[vdW-DF2] trirutile cobalt antimonate: lattice parameter a = 4.798 Å, c = 9.691 Å [measured: a = 4.65, c = 9.276 Å (trirutile)]
[B3LYP] tetragonal CsAuCl3 perovskite: lattice parameter a = 7.851 Å, c = 11.489 Å [measured: a = 7.49, c = 10.87 Å (tetragonal perovskite superlattice)]
[BEEF-vdW] NaYbP2S6 [P-1]: lattice parameter a = 7.009 Å, unit-cell edge length b = 7.247 Å, c = 9.367 Å, interaxial angle alpha = 86.62 degrees, lattice angle β = 87.14 degrees, interaxial angle gamma = 88.37 degrees
[vdW-DF-cx] strontium carbide-I: lattice parameter a = 4.059 Å, c = 6.773 Å [measured: a = 4.12, c = 6.69 Å (C11)]
[revPBE] AlB2-type yttrium diboride: lattice parameter a = 3.310 Å, c = 3.878 Å [measured: a = 3.3 Å (AlB2 type)]
[revTPSS] α-beryllium chloride (remark: it relaxed far from the starting structure): lattice parameter a = 6.646 Å, unit-cell edge length b = 12.095 Å, c = 5.258 Å [measured: a = 5.285, b = 9.807, c = 5.227 Å (diffraction, on the paper's own axes)]
[revTPSS] Th3P4-type La3Te4: lattice parameter a = 9.616 Å [measured: a = 9.619 Å (diffraction)]
[revTPSS] tetragonal rubidium dihydrogen phosphate: lattice parameter a = 7.685 Å, c = 7.324 Å [measured: a = 7.607, c = 7.299 Å (neutron diffraction)]
[r2SCAN-L] orpiment (arsenic trisulfide): lattice parameter a = 4.422 Å, unit-cell edge length b = 9.996 Å, c = 12.224 Å, lattice angle β = 110.76 degrees [measured: a = 4.263, b = 9.606, c = 12.184 Å (monoclinic alpha (orpiment), 300 K, P21/c setting, synchrotron powder XRD, on the paper's own axes)]
[vdW-DF2] SbTeI [C2/m]: lattice parameter a = 14.418 Å, unit-cell edge length b = 4.472 Å, c = 9.859 Å, lattice angle β = 128.14 degrees [measured: a = 13.698, b = 4.229, c = 9.191 Å (monoclinic, single crystal, single-crystal XRD, on the paper's own axes)]
[r2SCANh] cubic rubidium hexaiodotellurate: lattice parameter a = 11.751 Å
[PBE+D3] SmBiW2O9 [Pnma]: lattice parameter a = 32.624 Å, unit-cell edge length b = 5.694 Å, c = 3.998 Å [measured: a = 32.38, b = 5.664, c = 3.996 Å (293 K, diffraction, on the paper's own axes)]
[r2SCAN] 1T-platinum disulfide: lattice parameter a = 3.548 Å, c = 5.617 Å [measured: a = 3.537 Å (CdI2 type)]
[HSE06] B2 cesium auride: lattice parameter a = 4.382 Å [measured: a = 4.258 Å (single crystal, single-crystal structure refinement)]
[BLYP] M'-type yttrium tantalate: lattice parameter a = 5.155 Å, unit-cell edge length b = 5.786 Å, c = 5.362 Å, lattice angle β = 94.72 degrees [measured: a = 5.109, c = 5.296 Å (powder, synchrotron X-ray diffraction, on the paper's own axes)]
[AM05] rock-salt SrO [Fm-3m]: lattice parameter a = 5.142 Å [measured: a = 5.16 Å (rocksalt, 298 K)]